First-principles data

formula & symmetry & case & experiment & functional & remark & result \\
\hline
tetragonal calcium disilicide & I4₁/amd, No. 141 & NSP calculation & CaSi2 (R-3m): formation enthalpy -151.04 kJ/mol & r²SCAN & - & formation energy -0.41 eV atom⁻¹ \\
monoclinic GaS₂Te₃Y₆ & C2/m, No. 12 & - & - & r2SCAN+rVV10 & - & K_0 73 GPa \\
orthorhombic Ba₂O₅Sc₂ & Pbam, No. 55 & - & - & HSE06 & - & total magnetic moment per atom 0.00 Bohr magnetons per atom \\
Ca2ZnN2 & I4/mmm & - & formation enthalpy -379 kJ/mol, or -0.785 eV/atom (298 K, calorimetry) & HSE06 & - & formation energy -0.67 eV atom⁻¹ \\
rhombohedral AuN₄Ti₅ & R3̄m, No. 166 & - & - & r²SCAN & - & elongation of the equilibrium crystal shape 1.02; flatness of the crystal's equilibrium form 1; area fraction of the dominant facet family in the Wulff shape 86 %; Wulff-averaged surface energy 1.501 J m⁻²; energy of formation for a particle 5 nanometres in size -1.497 eV atom⁻¹; sphericity (Wulff construction) 0.84 \\
hexagonal AgC₃Ti₄ & P6₃/mmc, No. 194 & - & - & PBEsol & - & K_0 176 GPa \\
Sr2CuGeSi2 & Fmmm & - & - & PBEsol & - & mean atomic volume 22.4 Å³/atom \\
rhombohedral C60 polymer (C) & R-3m & S on C's site & - & r2SCAN+rVV10, against HSE06's band edges & - & donor transition level below the conduction band minimum 0.95 eV; energy separation between the deepest defect level and the nearest band edge 0.36 eV \\
rhombohedral Au₂BiSb₃ & R3̄, No. 148 & V_Bi⁰, in the bismuth-rich limit & - & r2SCAN+rVV10 & - & defect formation energy 0.75 eV \\
orthorhombic La₂MgO₄(131) surface & Cmce, No. 64 & - & - & r²SCAN & - & specific surface energy 1.14 J m⁻² \\
orthorhombic CoFe₁₄Ga & Cmmm, No. 65 & - & - & r²SCAN & - & mean atomic volume 11.8 Å³/atom \\
tetragonal AgF₄Hg & I4/mcm, No. 140 & - & - & r²SCAN & the magnetic order is undecided & maximum local moment m_max 0.57 μB; J_s 0.14 T; E(lowest non-FM order) − E(FM) -2 meV per magnetic atom \\
monoclinic Cd₂Te₃Zn(010) surface & Cc, No. 9 & - & - & r2SCAN+rVV10 & - & semilocal electron affinity χ = E_vac − E_C 4.26 eV; ionization potential (semilocal DFT) 5.52 eV \\
orthorhombic Au₂O₁₀Se₃ & Cmc2₁, No. 36 & Nb_Se & - & r2SCAN+rVV10, against HSE06's band edges & - & donor transition level below the conduction band minimum 0.67 eV; energy separation between the deepest defect level and the nearest band edge 0.67 eV \\
pyrite-type iridium dioxide(111) surface & - & - & - & r²SCAN & - & work function 5.98 eV \\
corundum-type Ti2O3 & R-3c & (01-12) surface & - & r²SCAN & - & r²SCAN adsorption energy of H 0.043 eV \\
CrB-type AlHf(021) surface & - & - & - & PBEsol & - & work function 4.45 eV \\
rhombohedral ordered GeTe₀.₈₇₅Se₀.₁₂₅ & R3m, No. 160 & Na_Ge & - & a hydrogen-like model (on r2SCAN+rVV10's band mass) & a hydrogen-like estimate & DD-RSH-CAM acceptor transition level of the defect relative to the valence band maximum 0.00 eV; DD-RSH-CAM depth of the defect's deepest level from the nearer band edge 0.00 eV \\
monoclinic In₃₁PtSe₃₂Te₁₆ & Cm, No. 8 & - & - & HSE06 & - & theoretical bandgap energy 1.23 eV \\
monoclinic As₂Ni₅O₁₂(001) surface & C2/m, No. 12 & - & - & r²SCAN & - & specific surface energy 1.07 J m⁻² \\
cubic Au₂CaIn & Fm3̄m, No. 225 & - & - & r2SCAN+rVV10 & - & total magnetic moment per atom 0.00 Bohr magnetons per atom \\
trigonal Cu₁₅Te₈ & P3m1, No. 156 & - & - & PBEsol & - & Wulff-averaged surface energy 0.23 J m⁻²; area fraction of the dominant facet family in the Wulff shape 55 %; flatness of the crystal's equilibrium form 2.41; elongation of the equilibrium crystal shape 1; energy of formation for a particle 5 nanometres in size 0.015 eV atom⁻¹ \\
orthorhombic CdCsNdTe₃(010) surface & Cmcm, No. 63 & - & - & HSE06, as a correction to r2SCAN+rVV10 & 4f levels left out & HSE06 ionization potential 3.24 eV; EA (HSE06) 1.25 eV \\
triclinic MoO₄Zr & P1̄, No. 2 & - & - & r2SCAN+rVV10 & - & mass density 6.12 g/cm^3; atomisation energy per atom 6.74 eV atom⁻¹ \\